DFT results

At the DFT-PBE level, 2H-ScCuO2 (space group P6_3/mmc) (remark: doubtful: it includes the strain energy of another functional's geometry) shows a heat of formation of -2.4 eV atom⁻¹.
According to DFT-r2SCAN, a neutral Y-on-Pt antisite in YPtGa3 (space group I-4m2) (25-atom cell) has a mean outward displacement of first-shell atoms from the defect site of 0.195 Å and a maximum atomic displacement in the host lattice of 0.200 Å.
According to DFT-PBE, the HfZr2CN2(10-10) surface (space group P-3m1) (5.6 Å thick film) (remark: doubtful: it includes the strain energy of another functional's geometry) has a surface energy σ of 2.8 J/m2.
According to revTPSS, a two-dimensional crystal of berndtite (SnS2) (space group P-3m1) (2 ML) has a theoretical E_g^dir of 1.838 eV. Measurements on bulk SnS2 (P-3m1) find a smallest direct gap of 2.88 eV (optical measurement).
At the MACE-MPA-0+D3(BJ) (machine-learned potential) level, the (100) surface of SrCaTi2O6 (space group I-42m) (10.8 Å film) shows a surface energy σ of 1.3 J/m2.
At the DFT-PBEsol level, a neutral Sn vacancy in GeSi2C2Sn (space group P3m1) (24-atom cell) shows a density of states N(E) averaged over approximately E_F ± 0.4 eV of 0.231 states/eV per atom.
At the PET-OMat-S (machine-learned potential) level, CaZn5 (space group P6/mmm) shows a heat of formation of -0.2 eV atom⁻¹. As measured, it has a formation enthalpy of -138.1 kJ/mol (ξ).
According to DFT-PBEsol, Sn replacing Sb in CsMnSb (space group P4/nmm) (substitution level 1/8) has a theoretical largest spacing between adjacent energy levels near the Fermi level of 0.395 eV and a theoretical ε(lowest unoccupied) − ε(highest occupied) of 0.000 eV.